Calculated properties

Task: estimate the HSEsol result for SrZrSi2O7 in C2 (+1% biaxial strain in the (001) plane).
Answer: calculated bandgap energy 6.3 eV

Task: estimate the MS0 result for Sc4As3Te in Cmmm.
Answer: calculated bandgap energy 0.0 eV

Q: What does HISS give for ZrSc2Pt3Pd3In3 in Imm2 ((100) biaxial strain, ε = -2%)?
A: The calculated bandgap energy is 0.0 eV.

Q: What does HSE give for Ga2AlBP4 in Amm2 (-3% uniaxial strain along [010])?
A: The calculated bandgap energy is 1.5 eV.

Q: What does HISS give for InAl4PAs4 in R3m (uniaxially strained by +0.75% along [0001])?
A: The calculated bandgap energy is 1.7 eV.

Task: estimate the GGA-PBEsol result for Ba4Co2Ag2CN in I4/mmm.
Answer: calculated bandgap energy 0.0 eV

Task: estimate the HISS result for SrRhGa in P4/nmm.
Answer: calculated bandgap energy 0.0 eV

Q: What does HSE give for γ-Sr2GeSe4 (-2.25% biaxial (001) strain at constant perpendicular cell length)?
A: The calculated bandgap energy is 2.6 eV.
In experiments on unstrained Sr2GeSe4 (Ama2), the band gap is 2.0 eV (optical).

Q: What does HSE06+D3(BJ) give for Hf2SnS2Se4 in P3m1 (+1% uniaxial strain along [11-20])?
A: The calculated bandgap energy is 1.0 eV.

Task: estimate the MS2 result for LiZrRuAs in F-43m.
Answer: calculated bandgap energy 0.6 eV

Q: What does r²SCAN give for LaAsO4 in I4_1/amd?
A: The calculated bandgap energy is 4.9 eV.

Task: estimate the DFT-LDA result for ZrCuSn in P6_3mc.
Answer: calculated bandgap energy 0.0 eV

Task: estimate the rVV10 result for FrRb2Ag3P2 in R-3m.
Answer: calculated bandgap energy 1.3 eV

Q: What does B1WC give for PbCl2 in P21/m?
A: The calculated bandgap energy is 4.3 eV.
When PbCl2 (orthorhombic, Pnma) is measured, the band gap is 4.86 eV (5 K, from n=1 and n=2 excitons, assumed hydrogenic, exciton series).

Q: What does TPSS give for Mg4STe3 in Pmn21?
A: The calculated bandgap energy is 2.7 eV.

Task: estimate the optB86b-vdW result for BiGaWO6 in P312.
Answer: calculated bandgap energy 1.5 eV

Task: estimate the HSE result for CdAlSbS in R3m.
Answer: calculated bandgap energy 1.0 eV

Task: estimate the DFT-LDA result for CuYS2 in Pnma.
Answer: calculated bandgap energy 1.0 eV

Q: What does DD-RSH-CAM give for rhombohedral perovskite BiAlO3?
A: The calculated bandgap energy is 4.8 eV.

Q: What does r²SCAN give for wurtz-stannite MgCu2SiSe4 (uniaxially strained by +1.2% along [010])?
A: The calculated bandgap energy is 1.3 eV.

Q: What does HSE give for Al2At3 in I4_1/amd (at the lattice parameters of Tl2At3)?
A: The calculated bandgap energy is 0.0 eV.

Q: What does M11-L give for rock-salt CaO in Fm-3m (+1.6% uniaxial strain along [110])?
A: The calculated bandgap energy is 4.2 eV.
Experiment gives unstrained CaO (rocksalt, Fm-3m) a band gap of 6.9 eV.

Task: estimate the HISS result for WTlOI4 in C2/m.
Answer: calculated bandgap energy 0.0 eV

Q: What does GGA-PBEsol give for HfScCo in Ima2?
A: The calculated bandgap energy is 0.0 eV.